DFT results

Compound	Space group	Case	Functional	Result	expt.
MgIr₂Sn₂	Pmmn	-	PBEsol	phonon-limited resistivity along the most conductive direction at 300 K 18.40 micro-ohm cm; ratio of the resistivity along the least conductive direction to that along the most conductive 2.59; phonon-limited electrical resistivity at 77 K from the Ziman formula 4.70 micro-ohm cm; phonon-limited (1/ρ)(dρ/dT) at T = 300 K 0.350 % per K; Drude relaxation time at 300 K 11.6 fs; ħω_p (PBEsol) 4.17 eV	-
cobalt monogermanide (CoGe)	P-62m	-	PBEsol	phonon-limited resistivity along the most conductive direction at 300 K 2.24 micro-ohm cm; ratio of the resistivity along the least conductive direction to that along the most conductive 23.74; phonon-limited electrical resistivity at 77 K from the Ziman formula 0.86 micro-ohm cm; phonon-limited (1/ρ)(dρ/dT) at T = 300 K 0.372 % per K; Drude relaxation time at 300 K 32.8 fs; ħω_p (PBEsol) 4.91 eV	-
ScTiB₄	P6/mmm	spin-orbit: if heavy	r²SCAN	phonon-limited resistivity along the most conductive direction at 300 K 6.75 micro-ohm cm; ratio of the resistivity along the least conductive direction to that along the most conductive 1.18; r2SCAN Ziman electron-phonon resistivity at 77 K, SOC-corrected where applicable 0.16 micro-ohm cm; (1/ρ)(dρ/dT) of the phonon-limited resistivity at 300 K in r2SCAN with any SOC correction 0.561 % per K; τ_Drude (300 K, r2SCAN, SOC-corrected where applicable) 24.2 fs; Drude plasma energy at the r2SCAN level, with any correction for the spin-orbit interaction 5.33 eV	-
Sr11O8	R-3m	spin-orbit: if heavy	r²SCAN	phonon-limited resistivity along the most conductive direction at 300 K 50.12 micro-ohm cm; ratio of the resistivity along the least conductive direction to that along the most conductive 64.22; r2SCAN Ziman electron-phonon resistivity at 77 K, SOC-corrected where applicable 13.98 micro-ohm cm; (1/ρ)(dρ/dT) of the phonon-limited resistivity at 300 K in r2SCAN with any SOC correction 0.358 % per K; τ_Drude (300 K, r2SCAN, SOC-corrected where applicable) 23.2 fs; Drude plasma energy at the r2SCAN level, with any correction for the spin-orbit interaction 1.68 eV	-
Cs₆SCl	C2/m	-	r²SCAN	phonon-limited resistivity along the most conductive direction at 300 K 19.96 micro-ohm cm	-
NiZnAl4	P4/nbm	spin-orbit: if heavy	r²SCAN	phonon-limited resistivity along the most conductive direction at 300 K 9.91 micro-ohm cm; ratio of the resistivity along the least conductive direction to that along the most conductive 1.02; r2SCAN Ziman electron-phonon resistivity at 77 K, SOC-corrected where applicable 1.29 micro-ohm cm; (1/ρ)(dρ/dT) of the phonon-limited resistivity at 300 K in r2SCAN with any SOC correction 0.380 % per K; τ_Drude (300 K, r2SCAN, SOC-corrected where applicable) 9.7 fs; Drude plasma energy at the r2SCAN level, with any correction for the spin-orbit interaction 7.11 eV	-
V₂MoN₃	P-6m2	spin-orbit: if heavy	r²SCAN	phonon-limited resistivity along the most conductive direction at 300 K 16.87 micro-ohm cm; ratio of the resistivity along the least conductive direction to that along the most conductive 1.12; r2SCAN Ziman electron-phonon resistivity at 77 K, SOC-corrected where applicable 0.62 micro-ohm cm; (1/ρ)(dρ/dT) of the phonon-limited resistivity at 300 K in r2SCAN with any SOC correction 0.504 % per K; τ_Drude (300 K, r2SCAN, SOC-corrected where applicable) 17.4 fs; Drude plasma energy at the r2SCAN level, with any correction for the spin-orbit interaction 3.93 eV	-
Ni₆Be₅Zn₃	P4/mmm	-	PBEsol	phonon-limited resistivity along the most conductive direction at 300 K 6.76 micro-ohm cm; ratio of the resistivity along the least conductive direction to that along the most conductive 1.00; phonon-limited electrical resistivity at 77 K from the Ziman formula 0.77 micro-ohm cm; phonon-limited (1/ρ)(dρ/dT) at T = 300 K 0.408 % per K; Drude relaxation time at 300 K 21.0 fs; ħω_p (PBEsol) 5.87 eV	-
ScCoB₄	Pbam	-	PBEsol	phonon-limited resistivity along the most conductive direction at 300 K 31.22 micro-ohm cm; ratio of the resistivity along the least conductive direction to that along the most conductive 1.19; phonon-limited electrical resistivity at 77 K from the Ziman formula 1.40 micro-ohm cm; phonon-limited (1/ρ)(dρ/dT) at T = 300 K 0.522 % per K; Drude relaxation time at 300 K 16.8 fs; ħω_p (PBEsol) 2.92 eV	-
Sc₃Ti₄Ge₂N₁₀	P-3m1	-	PBEsol	phonon-limited resistivity along the most conductive direction at 300 K 23.54 micro-ohm cm; ratio of the resistivity along the least conductive direction to that along the most conductive 210.68; phonon-limited electrical resistivity at 77 K from the Ziman formula 1.76 micro-ohm cm; phonon-limited (1/ρ)(dρ/dT) at T = 300 K 0.490 % per K; Drude relaxation time at 300 K 10.7 fs; ħω_p (PBEsol) 3.61 eV	-
LaZn2Al2	I4/mmm	-	PBEsol	phonon-limited resistivity along the most conductive direction at 300 K 11.44 micro-ohm cm; ratio of the resistivity along the least conductive direction to that along the most conductive 2.14; phonon-limited electrical resistivity at 77 K from the Ziman formula 2.17 micro-ohm cm; phonon-limited (1/ρ)(dρ/dT) at T = 300 K 0.366 % per K; Drude relaxation time at 300 K 16.6 fs; ħω_p (PBEsol) 4.61 eV	-
hexagonal molybdenum monophosphide	-	spin-orbit: if heavy	r²SCAN	phonon-limited resistivity along the most conductive direction at 300 K 9.09 micro-ohm cm; ratio of the resistivity along the least conductive direction to that along the most conductive 1.38; r2SCAN Ziman electron-phonon resistivity at 77 K, SOC-corrected where applicable 0.96 micro-ohm cm; (1/ρ)(dρ/dT) of the phonon-limited resistivity at 300 K in r2SCAN with any SOC correction 0.411 % per K; τ_Drude (300 K, r2SCAN, SOC-corrected where applicable) 14.5 fs; Drude plasma energy at the r2SCAN level, with any correction for the spin-orbit interaction 5.51 eV	-
RbPt₆Cd₆	Immm	-	r²SCAN	phonon-limited resistivity along the most conductive direction at 300 K 14.49 micro-ohm cm	-
rock-salt hafnium mononitride	-	-	PBEsol	phonon-limited resistivity along the most conductive direction at 300 K 11.00 micro-ohm cm; ratio of the resistivity along the least conductive direction to that along the most conductive 1.00; phonon-limited electrical resistivity at 77 K from the Ziman formula 1.39 micro-ohm cm; phonon-limited (1/ρ)(dρ/dT) at T = 300 K 0.416 % per K; Drude relaxation time at 300 K 5.1 fs; ħω_p (PBEsol) 9.32 eV	HfN (Fm-3m): plasma energy 7.3 eV (film, 295 K, Drude-Lorentz fit to published optical spectra)
Zr₂AlN MAX phase	-	spin-orbit: if heavy	r²SCAN	phonon-limited resistivity along the most conductive direction at 300 K 22.32 micro-ohm cm; ratio of the resistivity along the least conductive direction to that along the most conductive 1.33; r2SCAN Ziman electron-phonon resistivity at 77 K, SOC-corrected where applicable 2.66 micro-ohm cm; (1/ρ)(dρ/dT) of the phonon-limited resistivity at 300 K in r2SCAN with any SOC correction 0.401 % per K; τ_Drude (300 K, r2SCAN, SOC-corrected where applicable) 12.1 fs; Drude plasma energy at the r2SCAN level, with any correction for the spin-orbit interaction 4.08 eV	-
NbGaSi	Cmcm	-	PBEsol	phonon-limited resistivity along the most conductive direction at 300 K 9.85 micro-ohm cm; ratio of the resistivity along the least conductive direction to that along the most conductive 2.68; phonon-limited electrical resistivity at 77 K from the Ziman formula 1.71 micro-ohm cm; phonon-limited (1/ρ)(dρ/dT) at T = 300 K 0.395 % per K; Drude relaxation time at 300 K 26.2 fs; ħω_p (PBEsol) 3.37 eV	-
NaSc₂Te₄	P2/m	-	PBEsol	phonon-limited resistivity along the most conductive direction at 300 K 35.31 micro-ohm cm; ratio of the resistivity along the least conductive direction to that along the most conductive 258.60; phonon-limited electrical resistivity at 77 K from the Ziman formula 11.33 micro-ohm cm; phonon-limited (1/ρ)(dρ/dT) at T = 300 K 0.348 % per K; Drude relaxation time at 300 K 12.9 fs; ħω_p (PBEsol) 2.61 eV	-
FeCoPd₂	P4/mmm	-	PBEsol	phonon-limited resistivity along the most conductive direction at 300 K 2.61 micro-ohm cm; mean current spin polarization ⟨P⟩ (e-ph scattering only) 92 %; absolute value of the average spin polarisation of the phonon-limited current 92 %; highest spin polarisation of the phonon-limited conductivity along any direction 95 %	-
Ti₅Si₂C₃ MAX phase	-	-	PBEsol	phonon-limited resistivity along the most conductive direction at 300 K 11.94 micro-ohm cm; ratio of the resistivity along the least conductive direction to that along the most conductive 3.28; phonon-limited electrical resistivity at 77 K from the Ziman formula 1.48 micro-ohm cm; phonon-limited (1/ρ)(dρ/dT) at T = 300 K 0.426 % per K; Drude relaxation time at 300 K 20.4 fs; ħω_p (PBEsol) 3.93 eV	-
TiV₂B₄	Immm	-	r²SCAN	phonon-limited resistivity along the most conductive direction at 300 K 9.94 micro-ohm cm; ratio of the resistivity along the least conductive direction to that along the most conductive 1.18; phonon-limited resistivity at 77 K from the Ziman formula (r2SCAN) 0.41 micro-ohm cm; temperature coefficient of resistivity (TCR) due to electron-phonon scattering at 300 K, calculated with r2SCAN 0.509 % per K; Drude mean free time of electrons at 300 K from the r2SCAN functional 40.1 fs; unscreened plasma frequency ωp from the r²SCAN functional 3.33 eV	-
La₃Cu₂O₄Se₂	I4/mmm	spin-orbit: if heavy	r²SCAN	phonon-limited resistivity along the most conductive direction at 300 K 72.62 micro-ohm cm; ratio of the resistivity along the least conductive direction to that along the most conductive 78.54; r2SCAN Ziman electron-phonon resistivity at 77 K, SOC-corrected where applicable 21.78 micro-ohm cm; (1/ρ)(dρ/dT) of the phonon-limited resistivity at 300 K in r2SCAN with any SOC correction 0.348 % per K; τ_Drude (300 K, r2SCAN, SOC-corrected where applicable) 13.6 fs; Drude plasma energy at the r2SCAN level, with any correction for the spin-orbit interaction 1.82 eV	-
Sc₂Mg₅N	R-3m	spin-orbit: if heavy	r²SCAN	phonon-limited resistivity along the most conductive direction at 300 K 13.47 micro-ohm cm; ratio of the resistivity along the least conductive direction to that along the most conductive 3.94; r2SCAN Ziman electron-phonon resistivity at 77 K, SOC-corrected where applicable 1.94 micro-ohm cm; (1/ρ)(dρ/dT) of the phonon-limited resistivity at 300 K in r2SCAN with any SOC correction 0.399 % per K; τ_Drude (300 K, r2SCAN, SOC-corrected where applicable) 13.5 fs; Drude plasma energy at the r2SCAN level, with any correction for the spin-orbit interaction 4.50 eV	-
Y₄N₃	R-3m	-	r²SCAN	phonon-limited resistivity along the most conductive direction at 300 K 21.65 micro-ohm cm	-
C49 zirconium disilicide	-	-	r²SCAN	phonon-limited resistivity along the most conductive direction at 300 K 12.42 micro-ohm cm; ratio of the resistivity along the least conductive direction to that along the most conductive 2.76; phonon-limited resistivity at 77 K from the Ziman formula (r2SCAN) 1.38 micro-ohm cm; temperature coefficient of resistivity (TCR) due to electron-phonon scattering at 300 K, calculated with r2SCAN 0.411 % per K; Drude mean free time of electrons at 300 K from the r2SCAN functional 20.7 fs; unscreened plasma frequency ωp from the r²SCAN functional 3.74 eV	-
GdMnCoCu₃	Amm2	-	PBEsol	phonon-limited resistivity along the most conductive direction at 300 K 18.93 micro-ohm cm; mean current spin polarization ⟨P⟩ (e-ph scattering only) -55 %; absolute value of the average spin polarisation of the phonon-limited current 55 %; highest spin polarisation of the phonon-limited conductivity along any direction 58 %	-
Co₂Ni₅Pd	P4/mmm	-	PBEsol	phonon-limited resistivity along the most conductive direction at 300 K 2.27 micro-ohm cm; mean current spin polarization ⟨P⟩ (e-ph scattering only) 90 %; absolute value of the average spin polarisation of the phonon-limited current 90 %; highest spin polarisation of the phonon-limited conductivity along any direction 91 %	-
Na4Pd2O	C2/c	-	PBEsol	phonon-limited resistivity along the most conductive direction at 300 K 20.96 micro-ohm cm; ratio of the resistivity along the least conductive direction to that along the most conductive 3.58; phonon-limited electrical resistivity at 77 K from the Ziman formula 5.19 micro-ohm cm; phonon-limited (1/ρ)(dρ/dT) at T = 300 K 0.356 % per K; Drude relaxation time at 300 K 36.7 fs; ħω_p (PBEsol) 2.18 eV	-
Sr₂C₁₂HF	P-6m2	-	r²SCAN	phonon-limited resistivity along the most conductive direction at 300 K 5.70 micro-ohm cm	-
V₂MnFe₅	P4/mmm	-	PBEsol	phonon-limited resistivity along the most conductive direction at 300 K 24.65 micro-ohm cm; mean current spin polarization ⟨P⟩ (e-ph scattering only) -7 %; absolute value of the average spin polarisation of the phonon-limited current 7 %; highest spin polarisation of the phonon-limited conductivity along any direction 7 %	-
Rb4O	Pbam	spin-orbit: if heavy	r²SCAN	phonon-limited resistivity along the most conductive direction at 300 K 6.72 micro-ohm cm; ratio of the resistivity along the least conductive direction to that along the most conductive 4.45; r2SCAN Ziman electron-phonon resistivity at 77 K, SOC-corrected where applicable 2.86 micro-ohm cm; (1/ρ)(dρ/dT) of the phonon-limited resistivity at 300 K in r2SCAN with any SOC correction 0.348 % per K; τ_Drude (300 K, r2SCAN, SOC-corrected where applicable) 62.2 fs; Drude plasma energy at the r2SCAN level, with any correction for the spin-orbit interaction 2.40 eV	-
MnFeNi6	P4/mmm	-	PBEsol	phonon-limited resistivity along the most conductive direction at 300 K 2.98 micro-ohm cm; mean current spin polarization ⟨P⟩ (e-ph scattering only) 84 %; absolute value of the average spin polarisation of the phonon-limited current 84 %; highest spin polarisation of the phonon-limited conductivity along any direction 85 %	-
Mn5Ni2Bi4	F-43m	-	PBEsol	phonon-limited resistivity along the most conductive direction at 300 K 111.32 micro-ohm cm; mean current spin polarization ⟨P⟩ (e-ph scattering only) 79 %; absolute value of the average spin polarisation of the phonon-limited current 79 %; highest spin polarisation of the phonon-limited conductivity along any direction 79 %	-